{"compound": "tetragonal Fe5GaZn2", "space_group": "P4/mmm", "method": "SevenNet-0 (machine-learned potential)", "minimum optical phonon frequency ω_min at the Γ point (imaginary modes negative) [1/cm]": 68.78}
{"compound": "orthorhombic Sc2TiO5", "space_group": "Cmcm", "system": "+2.4% biaxial strain in the (001) plane", "method": "r2SCAN", "strain energy per atom [meV atom⁻¹]": 14.88, "avg. in-plane stress (+ = tension) [GPa]": 7.903}
{"compound": "orthorhombic PtNi7", "space_group": "Cmmm", "system": "+0.8% biaxial strain in the (001) plane", "method": "PBEsol", "cell length a [Å]": 5.048, "b lattice parameter [Å]": 10.08, "length of lattice vector c [Å]": 3.493, "calculated density [g cm⁻³]": 11.33, "average nearest-neighbor distance ⟨dNN⟩ [Å]": 2.463, "shortest Ni–neighbor distance in the first coordination shell [Å]": 2.446}
{"compound": "A15 Nb3Al", "space_group": "Pm-3n", "system": "at 1.5 GPa", "method": "MS1", "calculated band gap [eV]": 0.00, "experimental value": "Nb3Al (Pm-3n) at ambient pressure: band gap = 0 eV (a metal, no gap)"}